r2SCAN meta-GGA run on CsRbPdBr5Cl in Imm2 (remark: doubtful) finished: hole mass (harmonic mean over directions) = 1.194 m_e
MACE-MPA-0 (machine-learned potential) run on HgZnO2 in Cmmm, +1.2% uniaxial strain along [100] finished: volume = 16.1 Å³/atom
optB88-vdW run on ReSTe in #160 finished: volume = 21.7 Å³/atom; vs measured: ReSTe (F-43m): volume 21.11 Å³/atom (296 K, diffraction)
PET-MAD-S 1.6 (machine-learned potential) run on Cs5RbBr6 in P2/m finished: bulk modulus = 14 GPa
GGA-PBE run on Pb₂Lu₂O₇ in #227 finished: formation energy = -1.97 eV/atom
optB88-vdW run on Hf2TiNiSi4 in Pm, +1.8% shear strain between [100] and [010] finished: computed band gap = 0.00 eV
GGA-PBE run on HgCdSTe in #3 finished: shortest distance from Cd to its first shell of neighbours = 2.533 Å, longest distance from Cd to its first shell of neighbours = 2.630 Å
GGA-PBE run on Si₂CGe in #160, +3% biaxial strain in the (0001) plane finished: density of states within about 0.2 eV of the Fermi level = 0.067 states/eV per atom, energy relative to the unstrained cell = 17.89 meV/atom, mean in-plane stress, positive in tension = 5.944 GPa
r2SCAN meta-GGA run on Ga₂GeSiO₇ in #8 finished: formation energy = -2.21 eV/atom
GGA-PBE run on GaAuSeTe, atomically thin sheet finished: density of states within about 0.2 eV of the Fermi level = 0.653 states/eV per atom
GLLB-SC run on InGa2P3 in Cmc21, +2% uniaxial strain along [100], other dimensions held finished: computed smallest direct gap = 1.863 eV
r2SCAN meta-GGA run on Ti₃Hf₄N₇ in #12, +2% uniaxial strain along [010] finished: lattice constant a = 13.62 Å, lattice constant b = 3.179 Å, lattice constant c = 7.611 Å, density = 10.42 g/cm³, mean distance to the nearest neighbour = 2.166 Å, shortest distance from Ti to its first shell of neighbours = 2.153 Å